Formula & Space group & Case & measured & Theory & Result \\
\hline
RbAu$_3$Se$_2$ & P$\bar{3}$m1 & - & a = 6.112 Å (single crystal, single-crystal diffraction) & DFT-PBE & cell parameter a 6.284 Å; c-axis length 5.634 Å \\
MAX-phase Ti$_2$AlN & - & - & a = 2.989, c = 13.614 Å (powder) & DFT-r2SCAN & cell parameter a 2.981 Å; c-axis length 13.62 Å \\
Ta2O5 & Pmmn & Hf substituting for Ta, 12.5% Hf & - & DFT-PBEsol & cell parameter a 3.859 Å; unit cell dimension b 13.09 Å; c-axis length 3.883 Å; mean distance between the dopant and its 6 nearest neighbours 2.059 Å; relative change in volume per atom 1.337 % \\
WNb3 & Pmmm & Re substituting for Nb (site 2 of 3), under -0.8% of biaxial strain in the (100) plane ({110} on the underlying cubic axes), 1 in 24 & - & DFT-PBEsol & cell parameter a 3.211 Å; unit cell dimension b 4.538 Å; c-axis length 4.599 Å; mean distance between the dopant and its 8 nearest neighbours 2.761 Å; relative change in volume per atom -0.536 % \\
InAlAsSb & R3m & - & - & DFT-PBEsol & cell parameter a 4.327 Å; c-axis length 21.07 Å; ρ 4.934 g/cm^3; mean nearest-neighbour distance 2.552 Å; minimum nearest-neighbour distance 2.456 Å \\
In$_2$NAs & R3m & ε$_{biaxial}$ = -2%, strain plane (0001) in the ordered-cell basis & - & DFT-PBE & cell parameter a 3.847 Å; c-axis length 20.27 Å \\
zinc-blende BP & F$\bar{4}$3m & substitutional silicon impurity at the phosphorus site, 1/27 substitution & - & DFT-PBE & cell parameter a 4.551 Å; mean distance between the dopant and its 4 nearest neighbours 2.017 Å; relative change in volume per atom 0.272 % \\
W$_3$MoSe$_8$ & P$\bar{6}$m2 & substitutional antimony impurity at the tungsten site (site 2 of 2), 1/9 substitution & - & rev-vdW-DF2 & cell parameter a 3.355 Å; c-axis length 26.01 Å; mean distance between the dopant and its 6 nearest neighbours 2.749 Å; relative change in volume per atom 2.638 % \\
MgZn$_3$Te$_4$ & P$\bar{4}$3m & - & - & DFT-PBE & cell parameter a 6.265 Å \\
LaCu2Ge2 & I4/mmm & Zn substituting for Ge, 1 in 10 & - & DFT-PBE & cell parameter a 4.248 Å; c-axis length 10.20 Å; mean distance between the dopant and its 5 nearest neighbours 2.487 Å; relative change in volume per atom 0.184 % \\
Al$_2$GaAs$_3$ & P3m1 & - & - & DFT-PBEsol & cell parameter a 4.022 Å; c-axis length 9.844 Å; ρ 4.195 g/cm^3; mean nearest-neighbour distance 2.461 Å; minimum nearest-neighbour distance 2.459 Å \\
Ta$_2$NbVO$_{10}$ & Pm & - & - & DFT-PBEsol & cell parameter a 5.580 Å; unit cell dimension b 3.494 Å; c-axis length 11.87 Å \\
YAuSn & - & (10-10) film, around 8 Å in thickness & - & DFT-PBE & cell parameter a 4.705 Å; unit cell dimension b 7.465 Å; mean nearest-neighbour distance 2.879 Å; geometric thickness (center to center of the outermost atoms) 7.048 Å \\
GaAl5As6 & Pmm2 & - & - & DFT-r2SCAN & cell parameter a 4.014 Å; unit cell dimension b 12.05 Å; c-axis length 5.672 Å \\
TiNbN$_2$ & I4$_1$/amd & substitutional sulfur impurity at the nitrogen site, 12.5% S doping & - & DFT-PBEsol & cell parameter a 4.395 Å; c-axis length 8.813 Å; mean distance between the dopant and its 6 nearest neighbours 2.405 Å; relative change in volume per atom 7.195 % \\
MoPt & P$\bar{6}$m2 & -1% biaxial strain in the (0001) plane & - & DFT-PBEsol & cell parameter a 2.751 Å; c-axis length 4.514 Å \\